Compound; Space group; System; Method; Remark; Static dielectric constant; experiment
sodium palladium carbide (Na2PdC2); P-3m1; -; DFT (PBEsol); doubtful; 12; -
2H-CuAlO2; P63/mmc; -1.2% biaxial strain in the (0001) plane; DFT (r2SCAN); -; 9; unstrained CuAlO2 (R-3m): static permittivity 5.5 (single crystal, along c, polarized infrared reflectance)
barium zirconium hafnium oxide (Ba2ZrHfO6); P4/mmm; -; DFT (PBE); -; 58; -
Zn2InAlO5; P63/mmc; +2% biaxial strain in the (0001) plane; DFT (r2SCAN); -; 10; -
ordered KCl0.5Br0.5; P4/mmm; -; PBE+D3; -; 6; -
α-cesium chloride; -; (111)-plane biaxial strain: -0.5%; DFT (PBEsol); -; 8; unstrained CsCl (Pm-3m): static permittivity 7.2 (table mostly at 300 K)
hexagonal lanthanum chloride; -; (0001)-plane biaxial strain: -2.4%; DFT (PBEsol); -; 9; unstrained LaCl3 (hexagonal, P63/m): static permittivity 9.56 (single crystal, along c, 82 K, IR reststrahlen reflection fit)
fluorite-type SrCl2; Fm-3m; -1% biaxial strain in the (001) plane; DFT (PBEsol); -; 8; unstrained SrCl2 (Fm-3m): static permittivity 9.2 (at 3.75 MHz)
aluminum indium gallium oxide (Al2InGaO6); R3; constrained to the Sc2InGaO6 lattice; DFT (PBEsol); -; 23; -
zinc-blende cadmium sulfide; F-43m; -; DFT (PBEsol); doubtful; 10; CdS (P63mc): static permittivity 9.4
ordered AlP0.8As0.2; Imm2; ε_[100] = -1%, uniaxial; DFT (PBEsol); doubtful; 11; -
wurtzite MgTe; P63mc; -; DFT (PBEsol); -; 8; static permittivity 6.1 (β, wurtzite)
YScSi2O7; C2; +1.2% biaxial strain in the (001) plane; DFT (r2SCAN); -; 10; -
ThO2; P42/mnm; -; DFT (PBEsol); -; 17; ThO2 (Fm-3m): static permittivity 18.9 (low-frequency dielectric measurement)
gallium phosphide; R-3m; (11-20)-plane biaxial strain: +1%; DFT (PBEsol); doubtful; 14; unstrained GaP (cubic, F-43m): static permittivity 11.1
Li4AsH; I4_1/a; ε_[001] = -0.75%, uniaxial; DFT (PBEsol); -; 23; -
α-magnesium sulfate; -; -; DFT (PBEsol); -; 7; MgSO4 (phase not stated): static permittivity 8.2 (293 K, at 500 kHz)
w-boron nitride; P6_3mc; ε_[1-100] = +1%, uniaxial; DFT (LDA); -; 7; unstrained BN (phase not stated): static permittivity 7.1
aluminum niobate; P-4m2; -; DFT (PBE); -; 186; AlNbO4 (C2/m): static permittivity 12 (ceramic, microwave frequency)
Al3NO3; R-3m; ε_[0001] = +2%, uniaxial; DFT (PBEsol); -; 11; -
Mg3ZnO4; Imm2; -; DFT (PBE); -; 10; -
germanium nitride; P31c; (0001)-plane biaxial strain: +0.5%; DFT (LDA); -; 10; Ge3N4 (amorphous): static permittivity 8 (CVD film)
fluorite calcium fluoride; -; (001)-plane biaxial strain: +2%; DFT (PBE); -; 9; unstrained CaF2 (Fm-3m): static permittivity 6.8 (at 100 kHz)
aluminum sulfide; R3; -; DFT (PBEsol); -; 9; -
2H-WSSe; P6_3mc; shear strain of +3% between the [1-100] and [11-20] directions; PBE+D3(BJ); -; 13; -
Si2GeN4; P1; -; DFT (PBEsol); -; 9; -
potassium lithium tantalum oxide (KLiTa2O6); R3; (0001)-plane biaxial strain: -1.5%; DFT (PBEsol); -; 53; -
HfSi5N8; F-43m; -; DFT (PBEsol); -; 15; -
GaAlN2; Pmc21; -; DFT (PBE); -; 10; -
aluminum phosphide; F-43m; constrained to the AlAs lattice; DFT (LDA); -; 11; unstrained AlP (zincblende, F-43m): static permittivity 9.8
GaAl2PAs2; P3m1; biaxially strained by +2.25% in the (0001) plane, cell otherwise fixed; DFT (PBE); doubtful; 13; -
HfSi2C3; P6_3mc; -; DFT (PBEsol); doubtful; 16; -